Task: estimate the GGA-PBEsol result for a neutral O interstitial in Ti2CdC [P63/mmc] (32-atom cell, from the pure elements).
Answer: defect formation energy -3.4 eV

Q: What does CAM-B3LYP give for F substituting for O (next to 3 Bi) in MgBi4O8 [P-1] (6.25% F) (remark: doubtful: the run may have ended in a false, metastable or unconverged electronic or spin state)?
A: The theoretical widest gap near the Fermi level is 0.845 eV, the theoretical gap between filled and empty levels is 0.000 eV, the net spin moment of the cell is 0.250 μB and the largest spin moment on one atom is 0.054 μB.

Task: estimate the GGA-PBEsol result for the (100) surface plane of Fe-Rh-Co compound FeRh2Co [I-4m2] (7.3 Å thin film).
Answer: surface energy 2.8 J/m²

Task: estimate the optPBE-vdW result for MgSc5Cu3Ni3 [Imm2] (remark: doubtful: it includes the strain energy of another functional's geometry).
Answer: energy of mixing from MgSc5Cu6 and MgSc5Ni6 in the Immm structure -0.302 meV/atom

Q: What does PET-OMAD-S (machine-learned potential) give for the La-Au-Ag compound La6AuAg2 [P-3m1]?
A: The elastic constant C44 is 2.76 GPa, the Poisson's ratio (Hill average) is 0.438, the longitudinal speed of sound in a polycrystal is 2.525 km/s, the transverse speed of sound in a polycrystal is 0.841 km/s and the elastic Debye temperature is 93.17 K.

Task: estimate the r2SCAN meta-GGA result for a neutral tellurium-on-lead antisite (next to 1 S, 3 Se and 2 Te) in ordered PbS0.25Se0.5Te0.25 [P2/m] (32-atom supercell).
Answer: mean outward shift of the defect site's first shell of neighbours 0.021 Å and largest shift of a host atom 0.422 Å

Task: estimate the PBEsol+D3(BJ) result for ordered Al1.5Ga0.5Se3 [Cm].
Answer: theoretical band gap 1.9 eV

Task: estimate the rev-vdW-DF2 result for a free-standing 2D crystal of epsilon-InSe (2 monolayers).
Answer: electron affinity 4.9 eV
In experiments on InSe (layered, R3m), the electron affinity is 4.45 eV (few layers).

Q: What does HSE06 hybrid DFT give for ordered Ga0.8In0.2As0.2P0.8 [C2]?
A: The theoretical band gap is 2.0 eV.

Q: What does mBEEF give for a neutral germanium-site vacancy (site 3 of 6) in Ge11C [C2] (supercell size: 24 atoms, chemical potential limit: Ge-rich) (remark: doubtful: it includes the strain energy of another functional's geometry)?
A: The defect formation energy is 0.7 eV.

Task: estimate the PET-OMat-S (machine-learned potential) result for the Ti-Ru-Pt compound Ti3Ru2Pt [P4/mmm] (remark: without LO-TO splitting).
Answer: top optical phonon 291 cm⁻¹

Task: estimate the PET-OMAD-S (machine-learned potential) result for the La-Zn-In compound La2Zn2In [P4/mbm].
Answer: energy of formation -0.4 eV per atom

Task: estimate the GAM result for scandium at the lead position in β-PbO2 (site fraction 1/8) (remark: doubtful).
Answer: net spin moment of the cell 0.001 μB and largest spin moment on one atom 0.000 μB

Task: estimate the r2SCAN meta-GGA result for iron at the vanadium position (4-fold site) in vanadium carbide (V3C2) [Cmcm] (site fraction 1/18).
Answer: lattice constant a 2.904 Å, lattice constant b 9.395 Å, lattice constant c 7.044 Å, mean distance from the doped site to its 4 nearest neighbours 1.936 Å and change in volume per atom -0.932 %

Task: estimate the GGA-PBEsol result for TaNb2W2Mo [Amm2] (remark: without LO-TO splitting).
Answer: top optical phonon 268 cm⁻¹

Q: What does MGGAC give for iron at the aluminum position (site 1 of 2) in In4Al2P3As3 [P3m1] (site fraction 1/8)?
A: The theoretical gap between filled and empty levels is 0.576 eV.

Task: estimate the r2SCAN meta-GGA result for a neutral sodium-site vacancy (site 3 of 4) in sodium indium sulfide (Na5InS4) [P2_1/m] (40-atom supercell) (remark: doubtful: the moment doesn't fit the electron count, so bands are partly filled on this k-mesh).
Answer: theoretical widest gap near the Fermi level 2.660 eV and theoretical gap between filled and empty levels 0.000 eV

Q: What does HSE12s give for the (001) surface plane of francium tin iodide (Fr2SnI4) [I4/mmm] (9.6 Å thin film)?
A: The theoretical smallest direct gap is 1.321 eV.

Q: What does r2SCAN meta-GGA give for the (001) surface plane of barium indium germanide (BaIn4Ge2) [P4_2/mnm] (6.7 Å thin film)?
A: The work function is 3.9 eV.

Task: estimate the HSEsol result for a (010) film of LaCo2Zn5 (about 7 Å thick (on the ordered crystal's own axes)) (remark: doubtful).
Answer: density of states within about 0.2 eV of the Fermi level 0.368 states/eV per atom

Task: estimate the r2SCAN+D3(BJ) result for the (10-10) surface plane of titanium niobium silicide (TiNbSi) [P-62m] (17.6 Å thin film).
Answer: work function 4.2 eV

Task: estimate the HSE06 hybrid DFT result for Ag substituting for Ge (site 2 of 2) in Pd2Ge [P31m] (1 in 9).
Answer: density of states within about 0.4 eV of the Fermi level 0.246 states/eV per atom

Q: What does DFT-LDA give for the (10-10) surface plane of Y-Cu-Pb compound YCuPb [P6_3mc] (15.8 Å thin film)?
A: The work function is 4.6 eV.

Q: What does r2SCAN meta-GGA give for gallium at the indium position in ordered CuIn0.5Al0.5O2 [Imm2] (site fraction 1/4)?
A: The lattice constant a is 3.022 Å, the lattice constant b is 22.75 Å, the lattice constant c is 5.319 Å, the mean distance from the doped site to its 6 nearest neighbours is 2.020 Å and the change in volume per atom is -2.806 %.

Task: estimate the optPBE-vdW result for a free-standing 2D crystal of titanium zirconium molybdenum selenide (Ti2ZrMoSe8).
Answer: work function 5.5 eV

Task: estimate the r2SCAN meta-GGA result for TiNbGaC [P-6m2].
Answer: density of states within about 0.4 eV of the Fermi level 0.307 states/eV per atom

Task: estimate the optB88-vdW result for the (110) surface plane of Mg-Sc-Hf compound Mg3Sc4Hf [P4/mmm] (6.8 Å thin film).
Answer: work function 3.4 eV

Q: What does GGA-PBEsol give for a neutral Ni vacancy (site 3 of 3) in Fe4Pt3Ni5 [Pm] (24-atom cell)?
A: The density of states within about 0.4 eV of the Fermi level is 1.028 states/eV per atom, the spin polarisation near the Fermi level is -43.45 %, the net spin moment of the cell is 30.68 μB and the largest spin moment on one atom is 2.909 μB.

Task: estimate the GGA-PBEsol result for a neutral Ni-on-Ru antisite in LaNiRuGe2 [I-4m2] (25-atom cell, from the pure elements).
Answer: defect formation energy -0.2 eV

Task: estimate the r2SCAN meta-GGA result for the (101) surface of La2PdGa10 [I4/mmm] (12.9 Å film).
Answer: mean distance to the nearest neighbour 2.651 Å, distance between the film's outermost nuclei 12.43 Å and shortest distance between two atoms 2.456 Å

Task: estimate the r2SCAN+D3(BJ) result for selenium at the tellurium position in vanadium telluride (V2Te) [P4/nmm] (site fraction 1/8).
Answer: lattice constant a 3.199 Å, lattice constant c 10.35 Å, mean distance from the doped site to its 9 nearest neighbours 2.842 Å and change in volume per atom -1.062 %

Task: estimate the GGA-PBEsol result for iron aluminum silicide (Fe5Al2Si) [Fmmm].
Answer: lattice constant a 5.551 Å, lattice constant b 5.556 Å and lattice constant c 11.22 Å